Calculated properties

Within vdW-DF-cx, Ba2LaRuO6 [P-1] (at 8 GPa) (remark: not the ground state) is found to have a net spin moment of 0.30 Bohr magnetons per atom.
Within HSE06 hybrid DFT, C4 Nb3 Ta3 [Amm2, #38] is found to have a formation energy of -0.28 eV/atom.
Mo5 Ta1 [C2/m, #12] was studied in r2SCAN meta-GGA, where its atomic volume equals 16.0 A^3/atom.
O12 Pb3 Sr4 Zr1 [P-1, #2] was studied in r2SCAN meta-GGA, where its average distance from Pb to its 6 nearest neighbors equals 2.172 Å.
Pb4 S3 Se2 Zn1 [R3m, #160] was studied in MS-B86bl, where its hole eff. mass (directional harmonic avg.) equals 0.766 mₑ.
Within HSE06+D3, Cl3 Te1 [Cm, #8] (pressure: 2 GPa) is found to have a calculated smallest direct gap of 3.701 eV.
Ag2CdGeTe2Se2 [C2] was studied in BLYP+D3(BJ), where its formation energy equals -0.09 eV/atom.
Within PET-OMat-S (machine-learned potential), Cd3 Mg1 Se6 Zn2 [P3m1, #156] (biaxially strained by +0.8% in the (11-20) plane) is found to have an energy relative to the unstrained structure of 0.822 meV atom⁻¹ and a ⟨σ<sub>∥</sub>⟩ (tension positive) of 0.607 GPa.
SrCaZn2Si2 [P-3m1] was studied in MACE-MPA-0 (machine-learned potential), where its lowest zone-centre optic mode frequency (negative when imaginary) equals 85.95 cm^-1.
Within r2SCAN meta-GGA, Ba3 In4 Sr1 Zn4 [Pm, #6] is found to have a formation energy of -0.42 eV/atom.
Within DFT (PBEsol), K2Li2HfSe4 [C2/m] is found to have an incompressibility of 34 GPa.
Within DFT (PBEsol), Fe2 Mn1 Ru1 [I4/mmm, #139] (remark: without LO-TO splitting) is found to have a highest optical phonon frequency at Γ of 240 cm^-1.
Within MACE-MPA-0 (machine-learned potential), bismuth oxytelluride [I4/mmm, #139] (biaxially strained by -1.6% in the (110) plane) is found to have an energy relative to the unstrained structure of 5.437 meV atom⁻¹ and a ⟨σ<sub>∥</sub>⟩ (tension positive) of -2.703 GPa.
Within PBEsol+D3(BJ), Be2SSe [P-4m2] (+0.8% uniaxial strain along [110]) is found to have an energy relative to the unstrained structure of 0.309 meV atom⁻¹ and a σ (uniaxial, tension positive) of 0.902 GPa.
Within G0W0+BSE, O3 Si1 Sn1 [R-3, #148] is found to have an exciton binding energy (lowest direct state) of 0.465 eV, a photon energy of the first optically allowed exciton resonance of 4.386 eV and an index of refraction at 589 nm (excitons included) of 2.069.
Al1 Pd3 [P4/mbm, #127] was studied in r2SCAN meta-GGA, where its density of states within about 0.4 eV of the Fermi energy equals 0.535 states/eV per atom.
Within AM05, Al8 Sc3 Y1 [P3m1, #156] (remark: doubtful: it includes the strain energy of another functional's geometry) is found to have a formation energy of -0.49 eV/atom.
Nb3B4 [Immm] (-2.4% biaxial strain in the (100) plane) was studied in r2SCAN meta-GGA, where its unit-cell edge length a equals 3.184 Å, its unit-cell parameter b equals 3.224 Å, its lattice parameter c equals 13.75 Å, its D<sub>calc</sub> equals 7.573 g/cc, its average nearest-neighbor distance ⟨d<sub>NN</sub>⟩ equals 2.043 Å and its shortest Nb nearest-neighbour distance equals 2.321 Å. Experimentally, Nb3B4 (Immm) has a = 3.137, b = 3.305, c = 14.82 Å (diffraction, on the paper's own axes). Experimentally, unstrained Nb3B4 (D7b, orthorhombic, Immm) has a density of 7.33 g/cm³.
Within HISS, Cs2 F5 Ga1 [P4/mmm, #123] is found to have a c<sub>13</sub> of 16.13 GPa, a c<sub>33</sub> of 79.72 GPa, a c<sub>44</sub> of 13.59 GPa, a Voigt-Reuss-Hill Poisson ratio ν<sub>VRH</sub> of 0.265, a v<sub>L</sub> (polycrystal) of 3.238 km/s and a polycrystalline transverse sound velocity of 1.830 km/s.
Within MS-PBEl, Zn2AlBiO6 [R3] is found to have a calculated smallest direct gap of 1.139 eV.
Within optB88-vdW, Hf1 S4 Se2 Sn2 [Cm, #8] (biaxially strained by +2.4% in the (001) plane) is found to have a calculated smallest direct gap of 0.551 eV.
Within HSE06 hybrid DFT, Al4 In2 P5 Sb1 [P3m1, #156] (remark: doubtful: it includes the strain energy of another functional's geometry) is found to have a formation energy of -0.48 eV/atom.
dicobalt silicide [Fm-3m, #225] (same cell size and shape as Ir<sub>2</sub>Si) was studied in DFT-LDA, where its density of states within about 0.2 eV of the Fermi energy equals 1.660 states/eV per atom, its average Fermi velocity equals 2.408 10⁵ m/s, its spin polarization near E<sub>F</sub> equals -61.35 % and its largest local magnetic moment (spin contribution) equals 0.547 μB.
Pd3 Ta2 [Fmmm, #69] was studied in HSE06 hybrid DFT, where its atomic volume equals 15.8 A^3/atom.
Cd4 Mg1 Se5 [I-4m2, #119] was studied in PET-OMAD-S (machine-learned potential) (remark: without LO-TO splitting), where its highest optical phonon frequency at Γ equals 291 cm^-1.
Hg4 S1 Se1 Te2 [R3m, #160] was studied in r2SCAN meta-GGA, where its atomic volume equals 31.5 A^3/atom.
Ag2 Mg1 S4 Ti1 [I-42m, #121] was studied in r2SCAN meta-GGA, where its D<sub>calc</sub> equals 3.805 g/cc, its average nearest-neighbor distance ⟨d<sub>NN</sub>⟩ equals 2.369 Å, its unit-cell edge length a equals 5.622 Å, its lattice parameter c equals 11.49 Å and its mean distance between the titanium site and the 4 closest atoms equals 2.281 Å.
Mg2Zn2TeS3 [Cm] was studied in SevenNet-0 (machine-learned potential) (remark: without LO-TO splitting), where its highest optical phonon frequency at Γ equals 325 cm^-1.
Al2 Ga1 In1 N6 Sc2 [Pm, #6] was studied in r2SCAN+D3(BJ)-ATM, where its average electron effective mass equals 0.54 mₑ.
Within HSE06 hybrid DFT, Ba1 Cs2 Sn2 Te4 [C2/m, #12] is found to have a calculated energy gap of 1.09 eV.
In7P2As2Sb3 [I-4m2] was studied in DFT (PBEsol) (remark: without LO-TO splitting), where its highest optical phonon frequency at Γ equals 289 cm^-1.
Ce6Ga2ON [Fm-3m] was studied in HSE06 hybrid DFT (remark: doubtful), where its mixing enthalpy with respect to Pm-3m Ce<sub>3</sub>GaN and Pm-3m Ce<sub>3</sub>GaO equals -18.87 meV atom⁻¹.